First-principles data

When CdCuO<sub>2</sub> (R3m, #160) (uniaxially strained by +1% along [0001]) is calculated with optB86b-vdW, the electronic DOS in a window of about ±0.2 eV centered on the Fermi energy is 0.783 states/eV per atom, the avg. Fermi velocity v<sub>F</sub> is 1.961 10⁵ m/s, the maximum local spin moment is 0.000 μ_B, the strain-induced change in total energy is 0.326 meV atom⁻¹ and the uniaxial stress (tension positive) is 1.017 GPa. We ran PET-OMat-S (machine-learned potential) on ScV<sub>2</sub>N<sub>2</sub>Br (P-6m2, #187) and found that its stiffness matrix element C44 is 62.54 GPa, its Hill-averaged Poisson ratio is 0.191, its v<sub>L</sub> (polycrystal) is 6.693 km s⁻¹, its isotropic aggregate V<sub>S</sub> is 4.136 km s⁻¹ and its Debye temperature derived from elastic moduli is 573.5 K. We ran MACE-MPA-0 (machine-learned potential) on Co<sub>2</sub>AgPd<sub>2</sub>Si<sub>5</sub> (P4mm, #99) (remark: doubtful: it relaxed to a cell whose proportions differ from the given one's by over 8%) and found that its heat of formation is -0.19 eV per atom. When GaAlBN<sub>3</sub> (P3m1, #156) (under an applied pressure of 3 GPa) is calculated with HSE06@PBE, the calculated direct gap E<sub>g</sub>,dir is 4.689 eV. We ran GGA-PBE on YFeNi<sub>4</sub>C<sub>8</sub> (F-43m, #216) and found that its electronic DOS in a window of about ±0.4 eV centered on the Fermi energy is 0.439 states/eV per atom. When Zr<sub>2</sub>InC MAX phase is calculated with WC, the electronic DOS in a window of about ±0.2 eV centered on the Fermi energy is 0.292 states/eV per atom. We ran GGA-PBEsol on orthorhombic BaTiO<sub>3</sub> (remark: doubtful) and found that its lowest optical phonon frequency at Γ (imaginary shown as negative) is -76.96 cm^-1. When full-Heusler NbFe2Al (Fm-3m) (+1.5% biaxial strain in the (001) plane) is calculated with HSEsol (remark: doubtful: the step to a band edge, which was taken from another method's bands, may not hold here), the calculated energy gap is 1.59 eV. We ran CHGNet 0.3.0 (machine-learned potential) on GeSi<sub>2</sub>O<sub>6</sub> (C222, #21) and found that its atomic volume is 14.9 Å³ per atom. We ran LDA on V<sub>2</sub>S<sub>2</sub>SeTe (P3m1, #156) and found that its electronic DOS in a window of about ±0.2 eV centered on the Fermi energy is 0.838 states/eV per atom, its spin polarisation of the electronic states near the Fermi level is -0.20 % and its maximum local spin moment is 0.396 μ_B. When Hf2GeSiO8 (I-4) is calculated with MACE-MPA-0 (machine-learned potential) (remark: without LO-TO splitting), the highest-frequency Γ mode without LO–TO splitting is 805 cm^-1. We ran GGA-PBE on RhCo<sub>4</sub>Ag (P-6, #174) ((10-10) biaxial strain, ε<sub>∥</sub> = +4.5%, ε<sub>⊥</sub> = 0) and found that its electronic DOS in a window of about ±0.2 eV centered on the Fermi energy is 1.004 states/eV per atom, its spin polarisation of the electronic states near the Fermi level is -70.50 %, its maximum local spin moment is 1.857 μ_B, its strain-induced change in total energy is 55.39 meV atom⁻¹ and its average in-plane stress (σ<sub>xx</sub> + σ<sub>yy</sub>)/2 (tensile > 0) is 13.76 GPa. We ran rSCAN on ZnGePAs (R3m, #160) ((0001) biaxial strain, ε = +2%) and found that its electronic DOS in a window of about ±0.2 eV centered on the Fermi energy is 0.193 states/eV per atom and its avg. Fermi velocity v<sub>F</sub> is 3.981 10⁵ m/s. When ZnSiN<sub>2</sub> (P3m1, #156) is calculated with B3LYP, the calculated direct gap E<sub>g</sub>,dir is 2.344 eV. We ran GGA-PBEsol on In<sub>2</sub>Al<sub>2</sub>P<sub>3</sub>As (Pmm2, #25) and found that its density ρ is 4.010 g/cm3, its mean NN distance is 2.431 Å, its a-axis lattice constant is 4.036 Å, its lattice parameter b is 8.101 Å, its c is 5.718 Å and its ⟨d<sub>NN</sub>⟩ (Al site, 4-fold coordination) is 2.407 Å. When vacancy-ordered double perovskite Rb<sub>2</sub>TeBr<sub>6</sub> (Fm-3m, #225) is calculated with GGA-PBE (remark: without LO-TO splitting), the highest-frequency Γ mode without LO–TO splitting is 190 cm^-1. When Pb4GeSn3 (P2) is calculated with GGA-PBEsol, the electronic DOS in a window of about ±0.2 eV centered on the Fermi energy is 0.199 states/eV per atom. We ran GGA-PBE on monoclinic Ag<sub>2</sub>Te ([010]–[100] shear strain: +4.5%) and found that its strain-induced change in total energy is 2.297 meV atom⁻¹ and its tangential stress is 0.697 GPa. When a sheet of SnGeRhVTe6 is calculated with PW91, the maximum local spin moment is 1.927 μ_B. When a sheet of CaZnCl<sub>4</sub> (+3% in-plane biaxial strain) is calculated with HSE06@PBE, the calculated direct gap E<sub>g</sub>,dir is 5.502 eV. When Si<sub>2</sub>CN<sub>4</sub> (Aea2, #41) ((001) biaxial strain, ε = -2.4%) is calculated with GGA-PBEsol, the atomic volume is 12.8 Å³ per atom. We ran GGA-PBE on Ti<sub>3</sub>VO<sub>8</sub> (C2/m, #12) ([010]–[100] shear strain: +1.8%) and found that its total magnetic moment per atom is 0.08 Bohr magnetons per atom. We ran HSE06@PBE on Te<sub>2</sub>SiO<sub>6</sub> (P2<sub>1</sub>/c, #14) and found that its calculated direct gap E<sub>g</sub>,dir is 5.205 eV. When AgCuZrS3 (Cmcm) is calculated with GGA-PBE, the heat of formation is -0.80 eV per atom. We ran GGA-PBE on fergusonite YTaO<sub>4</sub> (C2/c, #15) and found that its atomic volume is 12.4 Å³ per atom. In the lab, YTaO4 (P2/c) shows a volume of 12.21 Å³/atom (diffraction). We ran GGA-PBE on Si3C2Ge (P3m1) and found that its atomic volume is 13.1 Å³ per atom. When A15 Nb<sub>3</sub>Al (Pm-3n, #223) is calculated with GGA-PBEsol, the atomic volume is 17.0 Å³ per atom. We ran r²SCAN on K2VF7 (Pmmn) and found that its maximum local spin moment is 0.000 μ_B. We ran SevenNet-l3i5 (machine-learned potential) on W<sub>2</sub>Mo<sub>5</sub> (C2/m, #12) (uniaxially strained by -1% along [001]) and found that its strain-induced change in total energy is 0.780 meV atom⁻¹ and its uniaxial stress (tension positive) is -1.559 GPa. We ran r²SCAN on HfNbSi2O8 (P2) (-3.6% uniaxial strain along [100]) (remark: doubtful: the average over energy may be far from the value at the Fermi level itself, and can even change the other way) and found that its electronic DOS in a window of about ±0.4 eV centered on the Fermi energy is 0.306 states/eV per atom. We ran RPBE on MgCdW<sub>2</sub>O<sub>8</sub> (P2, #3) and found that its calculated direct gap E<sub>g</sub>,dir is 3.243 eV. When NaAuSe (P4/nmm, #129) is calculated with GGA-PBE, the atomic volume is 22.2 Å³ per atom.